Calculated properties

crystal & space group & system & method & calculated energy gap [eV] & measured \\
\hline
ZrSnN$_{2}$Cl$_{2}$ & - & 2D sheet, +1% biaxial strain in its plane & HSE06@PBE & 2.62 & - \\
tetragonal SrTiO$_{3}$ & #140 & - & HSE06+D3(BJ)-ATM & 3.47 & band gap 3.26 eV (perovskite, single crystal, 3 K, optical absorption) \\
NaO & P63/mmc & - & AM05 & 0.00 & - \\
ε-TiH$_{2}$ & - & +1% biaxial strain in the (110) plane & DFT-PBEsol & 0.00 & unstrained TiH2 (phase not stated): band gap 0 eV (a metal, no gap) \\
Li$_{5}$SbO$_{5}$ & #12 & -1.5% uniaxial strain along [001] & HSE06@PBE & 4.79 & - \\
Cu$_{3}$Se$_{2}$Te & #156 & +2% biaxial strain in the (0001) plane & RPBE & 0.00 & - \\
HfZrO$_{4}$ & #7 & +2.4% uniaxial strain along [010], other dimensions held & DFT-PBE & 4.05 & - \\
SnSSe & #12 & - & PBE0 & 2.01 & SnSSe (alloy, P-3m1): band gap 1.59 eV (nanostructure, diffuse reflectance) \\
ZrTi3O8 & Pm & +2% uniaxial strain along [100] & GW (G0W0@PBE) & 4.87 & - \\
LiCaPb & #187 & - & DFT-PBEsol & 0.00 & - \\
MgHgSeTe & #160 & - & PBE+D3 & 0.52 & - \\
Ga$_{2}$S$_{2}$Te & #109 & +2.4% biaxial strain in the (001) plane, other dimensions held & HSE06@PBE & 2.96 & - \\
SrCaTi2O6 & P4mm & - & r2SCAN+rVV10 & 2.25 & - \\
MgCdO$_{2}$ & #156 & - & HSEsol & 2.15 & - \\
coesite (SiO2) & C2/c & +2.25% biaxial strain in the (001) plane, other dimensions held & HSE06@PBE & 7.41 & unstrained SiO2 (phase not stated): band gap 8.8 eV \\
MgHgSe$_{2}$ & #156 & - & HSE06@PBE & 1.17 & - \\